{"compound": "Sc3SnB", "space_group": "Pm-3m", "method": "GGA-PBEsol", "formation energy from the elements [eV/atom]": -0.6}
{"compound": "CuZn", "space_group": "P213", "method": "r²SCAN", "density [g/cm³]": 8.36, "formation energy ΔE_cp relative to the most competing phases [meV/atom]": 62, "atomisation energy per atom [eV/atom]": 2.73, "density of states at the Fermi energy [per eV per atom]": 0.29, "experimental value": "CuZn (zhanghengite, Pm-3m): density 8.32 g/cm³ (calculated from X-ray cell)"}
{"compound": "CaGeO3", "space_group": "I41/a", "method": "Boltzmann equation in r²SCAN", "r2SCAN BTE coherent share of κ_lat at 300 K [%]": 17.41, "average relative linewidth ⟨Γ/ω⟩ at 300 K from the r2SCAN phonon Boltzmann equation [%]": 1.42}
{"compound": "SiO2", "space_group": "Pna2_1", "method": "r²SCAN", "mean atomic volume [Å³/atom]": 15, "experimental value": "SiO2 (P3221): volume 12.55 Å³/atom (diffraction)"}